{"compound": "SnLiMg", "space_group": "F-43m", "system": "uniaxially strained by +3% along [111]", "method": "PBEsol", "a-axis lattice constant [angstrom]": 6.374, "mass density [g cm⁻³]": 3.849, "⟨dNN⟩ [angstrom]": 2.750, "minimum distance from Li to its nearest neighbors [angstrom]": 2.749, "longest Li–neighbour distance in the first coordination sphere [angstrom]": 2.794, "average lateral strain [%]": -0.784}
{"compound": "Ni", "space_group": "Fm-3m", "method": "PW91", "magnetization M [Bohr magnetons per atom]": 0.59, "measured": "saturation moment per atom = 0.6 μB (bulk)"}
{"compound": "SnPd4Te5Se5", "space_group": "P3m1", "system": "-2.25% uniaxial strain along [1-100]", "method": "rev-vdW-DF2", "density of states N(E) averaged over approximately EF ± 0.4 eV [states/eV per atom]": 0.500, "elastic strain energy [meV atom⁻¹]": 2.298, "uniaxial stress (tension positive) [GPa]": -1.256}
{"compound": "WMoO6", "space_group": "P21/m", "system": "+1% biaxial strain in the (001) plane", "method": "rev-vdW-DF2", "hole eff. mass (directional harmonic avg.) [m_0]": 1.820, "elastic strain energy [meV atom⁻¹]": 2.194, "average in-plane stress (tensile positive) [GPa]": 2.830}
{"compound": "ZnIn2O4", "space_group": "R3m", "method": "MACE-MPA-0 (machine-learned potential)", "cell volume per atom [Å³/atom]": 13.6}
{"compound": "mercury telluride (HgTe)", "space_group": "P6_3mc", "method": "PBE+D3", "wavenumber of the lowest-lying optical phonon at the Brillouin zone centre (negative if imaginary) [cm-1]": 13.37}
{"compound": "WMoS2Se2", "space_group": "P3m1", "system": "-1.5% biaxial strain in the (0001) plane", "method": "LDA", "elastic strain energy [meV atom⁻¹]": 7.251, "average in-plane stress (tensile positive) [GPa]": -4.383}
{"compound": "tungsten trioxide (WO3)", "space_group": "P-42_1m", "method": "PBEsol", "cell volume per atom [Å³/atom]": 14.0, "measured": "WO3 (P21/c): volume = 13.22 Å³/atom (diffraction)"}
{"compound": "ZnBeS2", "space_group": "R3m", "system": "+1% equibiaxial strain in (0001)", "method": "AM05", "average electron effective mass [m_0]": 0.38}
{"compound": "Cu2InScO4", "space_group": "P-3m1", "system": "-0.75% biaxial strain in the (11-20) plane", "method": "PBE", "perpendicular strain ε⊥ along the (11-20) normal [%]": 0.684}
{"compound": "ZrHf2TaSi8", "space_group": "C222", "method": "PET-OMat-S (machine-learned potential)", "formation energy [eV/atom]": -0.48}
{"compound": "CdHgCs4Te2", "space_group": "R-3m", "system": "+2% biaxial strain in (0001), no Poisson relaxation", "method": "PET-OMAD-S (machine-learned potential)", "elastic strain energy [meV atom⁻¹]": 3.607, "average in-plane stress (tensile positive) [GPa]": 0.671}
{"compound": "Hf3TiN4", "space_group": "Pm-3m", "method": "PBE", "formation energy [eV/atom]": -1.67}
{"compound": "ordered Cd0.5Zn0.5S", "space_group": "P-6m2", "method": "PBE", "remark": "doubtful: it includes the strain energy of another functional's geometry", "formation energy [eV/atom]": -0.54}
{"compound": "Zn2Cd2S3Se", "space_group": "Cm", "method": "RPBE", "remark": "doubtful: it includes the strain energy of another functional's geometry", "formation energy [eV/atom]": -0.64}
{"compound": "YSi2TaO8", "space_group": "I-4m2", "system": "shear strain of +1.5% between the [001] and [110] directions", "method": "PBEsol", "elastic strain energy [meV atom⁻¹]": 0.726, "tangential stress [GPa]": 1.415}